Compound  Symmetry  Theory  Calculated bandgap [eV]  measured
ordered Mg0.4Cd0.6Se  #119  DD-r²SCANH with spin-orbit coupling  2.71  -
CdSbO3  #146  HSE06  2.23  -
Sn8CrGe7F48  #69  r²SCAN0  2.53  -
cubic calcium titanate  #221  HSE06  3.43  CaTiO3 (Pnma): band gap 3.24 eV (powder, diffuse reflectance)
inverse spinel magnesium gallate  #74  HSE06  4.55  -
Na3SrMnN3  P-31m  HSE06  0.00  -
Al4CoFe2  #139  r2SCAN  0.00  -
Th4SbTe3  P4/mmm  r2SCAN  0.00  -
Ba3SiO5  I4/mcm  DD-r²SCANH with spin-orbit coupling  6.24  -
rucklidgeite (Bi2PbTe4)  #166  HSE06  0.93  band gap 0.23 eV (an indirect gap, at 17 K, by angle-resolved photoemission, on a single crystal)
ordered LiTa0.25Nb0.75O3  #146  HSE06  5.13  LiTa0.25Nb0.75O3 (alloy, R3c): band gap 4.1 eV (diffuse reflectance)
low tridymite (silica)  #9  HSE06  7.52  SiO2 (phase not stated): band gap 9.0 eV (indirect)
BiTe7S16  R-3m  HSE06+D3  0.00  -
TiGeO4  #113  an optimally tuned hybrid with spin-orbit coupling  3.63  -
Cd2BaO3  #164  HSE06  2.18  -
K2In2B2P4O18H2  #2  HSE06  6.32  -